Simulation summary

r2SCAN gives the (110) surface of zinc-blende BP [F-43m] (14.4 Å film) a computed direct band gap of 1.656 eV. Measurements on BP (F-43m) find a smallest direct gap of 4.25 eV (film, photo- and electroreflectance). PBEsol predicts that Zr$_{3}$ScInGa [P3m1] has a computed VBM–CBM gap of 0.00 eV. PBEsol predicts that InGa$_{4}$P$_{3}$As$_{2}$ [Cm] (remark: without LO-TO splitting) has a highest Γ-point phonon frequency of 365 cm^-1. r2SCAN+rVV10 predicts that a nanosheet of NiBr$_{2}$ [R-3m] (2L) has a maximum local spin moment of 1.537 μB. HSEsol gives a neutral Al vacancy in AlSb [F-43m] (32-atom cell) (remark: doubtful: the moment doesn't fit the electron count, so bands are partly filled on this k-mesh) a computed largest spacing between adjacent energy levels near the Fermi level of 1.289 eV, a computed HOMO-LUMO energy gap ΔE$_{HL}$ of 0.000 eV, a total spin magnetic moment of the cell of 0.718 μB and a maximum local spin moment of 0.040 μB. In experiments on undoped AlSb (zincblende, F-43m), the band gap is 1.58 eV (300 K). PBEsol gives Ti$_{2}$InN$_{3}$ [P-3m1] an electronic density of states near the Fermi level (within about 0.2 eV) of 0.300 states/eV per atom, a Hill shear modulus of 139.7 GPa, a Young's modulus E in the Hill approximation of 352.4 GPa, an elastic stiffness coefficient c$_{11}$ of 448.3 GPa, an elastic stiffness coefficient c$_{12}$ of 153.6 GPa and an elastic stiffness coefficient c$_{13}$ of 146.8 GPa. PBEsol gives a nanosheet of Nb4SeSTe6 an electronic density of states near the Fermi level (within about 0.4 eV) of 0.734 states/eV per atom and a ΔE$_{mix}$ vs. isostructural 2D Nb$_{2}$SeTe$_{3}$ and 2D Nb$_{2}$STe$_{3}$ of -0.124 meV/atom. PBEsol predicts that the (1 0 0) facet of NiFe [C2/m] (t$_{film}$ = 4.1 Å) has an average nearest-neighbor distance ⟨d$_{NN}$⟩ of 2.388 angstrom, a separation of the film's two opposite outermost atomic planes of 2.123 angstrom and a shortest nearest-neighbor distance of 2.388 angstrom. revPBE gives Hf$_{3}$ZrS$_{8}$ [P-3m1] a computed direct band gap of 0.966 eV. r2SCAN gives Cl substituting for Te in Hf2S2SeTe [P3m1] (1 in 4) an electronic density of states near the Fermi level (within about 0.4 eV) of 0.276 states/eV per atom. PET-OMAD-S (machine-learned potential) predicts that the (001) surface of Ag [Fm-3m] (8.1 Å film) has a surface energy γ of 1.15 J/m^2. As measured, Ag (Fm-3m) has a mean surface energy of 1.14 J/m² (crystal-vapor). LDA predicts that a neutral B-site vacancy (site 1 of 3) in AlBN$_{2}$ [Cm] (36-atom supercell, referenced to the pure elements) (remark: doubtful: it includes the strain energy of another functional's geometry) has a defect formation enthalpy ΔH$_{f}$ of 7.69 eV.